crystal & space group & system & functional & remark & result & expt. \\
\hline
Mo2MgS4 & Fd-3m & - & HSE06 & without LO-TO splitting & highest optical phonon frequency at Γ 442 cm⁻¹ & - \\
AlInP2 & P-4m2 & +1% biaxial strain in the (110) plane & SevenNet-l3i5 (machine-learned potential) & - & energy relative to the unstrained structure 1.504 meV per atom; mean biaxial stress (tension positive) 1.022 GPa & - \\
Bi2ZrSrO8 & C2/m & - & PBEsol & doubtful: it relaxed to a cell whose proportions differ from the given one's by over 8% & bulk modulus 135 GPa & - \\
PdKRbC2 & P3m1 & - & HSE06 & - & heat of formation -0.05 eV per atom & - \\
Ni2LaMgSi2 & P-3m1 & - & PBEsol & - & softest optical mode frequency at q = 0 (negative if unstable) 81.26 cm⁻¹; e-ph resistivity at 300 K (I ∥ ab) 33.10 μΩ-cm; e-ph resistivity at 300 K (I ∥ c) 70.73 μΩ-cm; electron-phonon coupling constant λ 0.782; electron mean free path at 300 K 3.634 nm & - \\
ScGa4N5 & I-4m2 & - & PBEsol & - & volume per atom 11.9 Å³/atom & - \\
Zr2Se & P63/mmc & - & revTPSS & - & volume per atom 21.5 Å³/atom & Zr2Se (Pnnm): volume = 19.98 Å³/atom (diffraction) \\
CuCsTe & P63/mmc & - & PET-OMat-S+D3(BJ) (machine-learned potential) & - & softest optical mode frequency at q = 0 (negative if unstable) 40.03 cm⁻¹; directionally averaged lattice thermal conductivity κL at 300 K 1.947 W m-1 K-1; lattice contribution to the thermal conductivity normal to the c axis at 300 K 2.250 W m-1 K-1; phonon thermal conductivity along the c-axis at 300 K 1.341 W m-1 K-1; average lattice thermal conductivity of the isotopically pure crystal at 300 K 1.955 W m-1 K-1 & - \\
rock-salt ZrN & Fm-3m & -1.6% biaxial strain in the (111) plane & r2SCAN-L & - & density of states within about 0.2 eV of the Fermi energy 0.332 states/eV per atom; average vF 9.840 10⁵ m/s; mean biaxial stress (tension positive) -7.002 GPa & - \\
Y4SeS5 & Cm & - & r2SCAN+D3(BJ) & - & average electronic part of the relative permittivity 5.561; directionally averaged long-wavelength refractive index 2.358 & - \\
Ge2BiSbTe5 & Cm & - & r2SCAN & - & average distance from the Te site to the atoms in its nearest-neighbour shell 3.094 Å & - \\
MgZnSi2Sb3P & P1 & -0.8% uniaxial strain along [001] & HSE06 & - & longest Si bond length in the first coordination shell 2.598 Å; mean transverse strain ε_trans 0.208 % & - \\
CdO & F-43m & - & revTPSS & - & computed Eg 0.00 eV & CdO (Fm-3m): optical gap = 2.3 eV (direct) \\
BiSbSe2Te & P21/m & - & BEEF-vdW & - & effective mass of electrons 0.16 m_0 & - \\
In2AlN3 & P-3m1 & -2.4% biaxial strain in the (0001) plane, other dimensions held & PBEsol & - & energy relative to the unstrained structure 22.14 meV per atom; mean biaxial stress (tension positive) -13.57 GPa & - \\
MgLa2FeO6 & R-3 & - & HSE06 & - & heat of formation -2.78 eV per atom & - \\
GaScN2 & P4/nmm & - & HSE06 & - & volume per atom 10.4 Å³/atom & - \\
AlTiTa2N2 & P4/nmm & - & PET-MAD-S 1.6 (machine-learned potential) & - & heat of formation -0.77 eV per atom & - \\
In2Tl3Cl2Br3 & Cm & -1.2% biaxial strain in the (001) plane & PBEsol & - & softest optical mode frequency at q = 0 (negative if unstable) 26.43 cm⁻¹ & - \\
AlGa2Ni2 & P-3m1 & +1% biaxial strain in the (0001) plane, other dimensions held & HSE06 & without LO-TO splitting & highest optical phonon frequency at Γ 336 cm⁻¹ & - \\
Al2Ga2InSb5 & R3m & - & r2SCAN & - & effective mass of electrons 0.04 m_0 & - \\
AuPtIrTi & Pmmm & on the lattice of TiIrPtNi & PBEsol+DMFT & - & computed Eg 0.00 eV & - \\
Sn2Ge2STeSe2 & Pm & - & r2SCAN+rVV10 & - & effective mass of electrons 0.25 m_0 & - \\
Ba2STe & R-3m & - & LDA & - & computed smallest valence-to-conduction band gap at the same k-point 1.670 eV & - \\